When ordered CuTe0.75S0.25(011) surface (space group Pmn2_1) is calculated with r²SCAN+rVV10, the specific surface energy is 0.42 J m⁻².
We ran PBEsol+DMFT at 600 K with a fixed double counting, paramagnetic on NbMnSi (space group P-62m) and found that its DMFT gap in the paramagnetic phase is 0.0 eV, its DMFT mass enhancement is 3.02, its Sommerfeld coefficient γ per formula unit from DMFT is 25.4 mJ/(mol K²), its DMFT local moment μ_loc (instantaneous) is 2.43 μB and its local magnetic moment at long times in dynamical mean-field theory is 1.51 μB.
When K2Sn2O3 (space group I2_13) is calculated with r²SCAN, the net magnetization is 0.00 μB per atom.
We ran an optimally tuned hybrid (PBE-based) on BaGaF5 (space group P2_12_12_1) and found that its tuned short-range Fock exchange fraction α is 42.5 % and its spread Ω of the Wannier function used in the optimal tuning is 0.62 Å².
When W2Mn3Si (space group P6_3/mmc) is calculated with r²SCAN, the largest local moment is 1.90 μB, the magnetisation μ0M is 0.00 T, the magnitude of the spin polarisation P at the Fermi energy is 0.00 % and the magnetic energy difference ΔE = E_other − EFM (lowest-energy other order) is -23 meV per magnetic atom.
When ZnBeTe2 (space group I-42d) is calculated with G₀W₀@r²SCAN, the theoretical minimum direct gap minus fundamental gap from G0W0, excluding exciton binding is 0.05 eV.
When SrNiAl4Si2 (space group P4/mmm) is calculated with r²SCAN, the bulk modulus B0 is 91 GPa.
When stannite-type Cu2MgSnS4 is calculated with r²SCAN, the V/N is 20.7 Å³/atom.
When Ba2Ta2O7 (space group Cmcm) is calculated with r²SCAN, from the elastic constants, the vL (polycrystal) is 5.09 km s⁻¹, the transverse elastic wave velocity vt of the polycrystalline material is 2.97 km s⁻¹ and the elastic Debye temperature is 386 K.
We ran r²SCAN+rVV10 on Sc2Se3(001) surface (space group Fddd) and found that its specific surface energy is 0.63 J m⁻².
Experiment gives La2Ti2O7 (monoclinic perovskite, P21) a band gap of 3.8 eV. When orthorhombic La2Ti2O7 (space group Cmc2_1) is calculated with HSE, the theoretical bandgap is 4.45 eV.
When skutterudite CoAs3(310) surface (space group Im-3) (non-spin-polarized) is calculated with r²SCAN+rVV10 (remark: may be polar), the specific surface energy is 1.53 J m⁻².
We ran r²SCAN+rVV10 on Pb5Bi2S8 (space group C2/m) and found that its V/N is 26.2 Å³/atom.
When SnV6O12 (space group R-3) is calculated with r²SCAN+U, the V/N is 10.1 Å³/atom.
When the (113) surface of Fe3Ir8 (space group C2/m) is calculated with r²SCAN, the specific surface energy is 2.31 J m⁻².
Experimentally, NbFeB (P-62m) has a volume of 11.22 Å³/atom (diffraction). We ran r²SCAN on NbFeB (space group Cmcm) and found that its V/N is 11.6 Å³/atom.
When Na2GeO3 (space group Cmc21) is calculated with r²SCAN, the bulk modulus B0 is 61 GPa.
When NaFeAlH6 (space group F-43m) is calculated with r²SCAN, the crystal density is 3.03 g/cm3, the energy above the convex hull of competing phases is 127 meV per atom and the E_coh per atom is 2.67 eV per atom.
We ran r²SCAN on YCuSn2 (space group P21/m) and found that its net magnetization is 0.00 μB per atom.
We ran r²SCAN on Hf2NbIn(001) surface (space group P4/mmm) and found that its specific surface energy is 1.53 J m⁻².
When ordered Cd0.5Zn0.5SiAs2 (space group I-4) is calculated with HSE, the net magnetization is 0.00 μB per atom.
We ran r²SCAN+U on InMoF6 (space group R-3) and found that its heat of formation is -2.81 eV per atom.
When Th2Ni2Pd (space group P4/mbm) is calculated with r²SCAN, the crystal density is 11.51 g/cm3, the energy above the convex hull of competing phases is -11 meV per atom, the E_coh per atom is 5.63 eV per atom and the density of states at the Fermi energy is 0.55 per eV per atom.
When the (100) surface of Y4AuGa12 (space group Im-3m) is calculated with r²SCAN, the specific surface energy is 1.10 J m⁻².